Simulation summary

CdGeCS (space group Pmm2), on the lattice of ZnGeCS by PET-MAD-S 1.6 (machine-learned potential) (remark: without LO-TO splitting) → top zone-centre optical mode 829 cm-1
ordered ZnSe0.5Te0.5 (space group P3m1), +0.75% biaxial strain in the (11-20) plane by Stillinger-Weber (force field) (remark: without LO-TO splitting) → top zone-centre optical mode 312 cm-1
Sr2Ca2Bi2O (space group Imm2) by PBE (remark: without LO-TO splitting) → top zone-centre optical mode 324 cm-1
Ca3Ti2SnO9 (space group P4/mmm) by MACE-MPA-0 (machine-learned potential) (remark: without LO-TO splitting) → top zone-centre optical mode 821 cm-1
zirconium nitride (ZrN) (space group P6_3/mmc), -1.5% biaxial strain in the (0001) plane by CHGNet 0.3.0 (machine-learned potential) (remark: without LO-TO splitting) → top zone-centre optical mode 486 cm-1
ordered Cd0.5Zn0.5Te (space group P3m1) by CHGNet 0.3.0 (machine-learned potential) (remark: without LO-TO splitting) → top zone-centre optical mode 127 cm-1
potassium tetrafluoroaluminate (KAlF4) (space group Cmmm) by PBEsol (remark: without LO-TO splitting) → top zone-centre optical mode 746 cm-1
C, sheet, +1.2% biaxial strain in its plane by LCBOP (force field) (remark: without LO-TO splitting) → top zone-centre optical mode 1434 cm-1
InGa2Sb3 (space group Imm2) by PET-OMAD-S (machine-learned potential) (remark: without LO-TO splitting) → top zone-centre optical mode 209 cm-1
cubic perovskite cesium cadmium fluoride (space group Pm-3m), -1% uniaxial strain along [110] by PET-MAD-S 1.6+D3(BJ) (machine-learned potential) (remark: without LO-TO splitting) → top zone-centre optical mode 399 cm-1
Re3Mn3Pt2 (space group P-6m2) by PET-OMat-S (machine-learned potential) (remark: without LO-TO splitting) → top zone-centre optical mode 240 cm-1
GaAlCO (space group P63mc), on the lattice of InAlCO by MACE-MPA-0 (machine-learned potential) (remark: without LO-TO splitting) → top zone-centre optical mode 553 cm-1
ordered Hf0.6Ti0.4O2 (space group I4/mmm) by MACE-MPA-0 (machine-learned potential) (remark: without LO-TO splitting) → top zone-centre optical mode 680 cm-1
MgCo3O4 (space group Cm) by rigid-ion Morse (force field) (remark: without LO-TO splitting) → top zone-centre optical mode 608 cm-1
cubic antimony(III) oxide by r2SCAN+D3(BJ) (remark: without LO-TO splitting) → top zone-centre optical mode 730 cm-1 [measured: Sb2O3 (Pccn): highest zone-centre phonon 683.3 cm⁻¹ (powder, Raman)]
Cs4NbPtF12 (space group P-3m1) by SevenNet-l3i5 (machine-learned potential) (remark: without LO-TO splitting) → top zone-centre optical mode 622 cm-1
alpha-quartz SiO2 (space group P3221) by LDA (remark: without LO-TO splitting) → top zone-centre optical mode 1146 cm-1 [measured: highest zone-centre phonon 1157 cm⁻¹ (1.5 K, infrared reflectivity fit)]
R8 Si (space group R-3), +2% biaxial strain in the (0001) plane, other dimensions held by SCC-DFTB (tight binding) (remark: without LO-TO splitting) → top zone-centre optical mode 464 cm-1 [measured: unstrained Si (diamond, Fd-3m): highest zone-centre phonon 520.2 cm⁻¹ (single crystal, 298 K, Raman scattering)]
ordered CdSe0.5Te0.5 (space group R3m), -2.4% biaxial strain in the (0001) plane by PBE (remark: without LO-TO splitting) → top zone-centre optical mode 167 cm-1
MgLiSn (space group F-43m) by r2SCAN (remark: without LO-TO splitting) → top zone-centre optical mode 392 cm-1
Cd2ZnTe3 (space group Imm2) by MACE-MPA-0 (machine-learned potential) (remark: without LO-TO splitting) → top zone-centre optical mode 159 cm-1
ZrPtSi (space group Pnma), +1.5% biaxial strain in the (001) plane by MACE-MPA-0 (machine-learned potential) (remark: without LO-TO splitting) → top zone-centre optical mode 324 cm-1
In3Te4 (space group Fd-3m) by PBE (remark: without LO-TO splitting) → top zone-centre optical mode 135 cm-1
CsCl-type MgSc by r2SCAN (remark: without LO-TO splitting) → top zone-centre optical mode 269 cm-1
IrCu (space group P-6m2), +2.25% biaxial strain in the (0001) plane by PBEsol (remark: without LO-TO splitting) → top zone-centre optical mode 250 cm-1
K2ClBr (space group R-3m) by BLYP (remark: without LO-TO splitting) → top zone-centre optical mode 136 cm-1
GeSi3 (space group P-4m2) by GFN1-xTB (tight binding) (remark: without LO-TO splitting) → top zone-centre optical mode 436 cm-1 [measured: Si0.75Ge0.25 (diamond-type random alloy, Fd-3m): highest zone-centre phonon 502 cm⁻¹ (film, 300 K, Raman scattering)]
wurtzite copper(I) chloride, -1.6% uniaxial strain along [1-100] by PET-OMAD-S+D3(BJ) (machine-learned potential) (remark: without LO-TO splitting) → top zone-centre optical mode 294 cm-1 [measured: unstrained CuCl (F-43m): highest zone-centre phonon 173 cm⁻¹ (single crystal, 80 K, Raman)]
HfVCl8 (space group P2) by PET-OMat-S+D3(BJ) (machine-learned potential) (remark: without LO-TO splitting) → top zone-centre optical mode 421 cm-1
MgO (space group F-43m) by MACE-MPA-0 (machine-learned potential) (remark: without LO-TO splitting) → top zone-centre optical mode 447 cm-1 [measured: MgO (rocksalt, Fm-3m): highest zone-centre phonon 401 cm⁻¹ (powder, IR absorption)]
ordered Sn0.5Si0.5O2 (space group F-43m) by SevenNet-0+D3(BJ) (machine-learned potential) (remark: without LO-TO splitting) → top zone-centre optical mode 1056 cm-1
Ba2HgO3 (space group C2/c) by PBE (remark: without LO-TO splitting) → top zone-centre optical mode 473 cm-1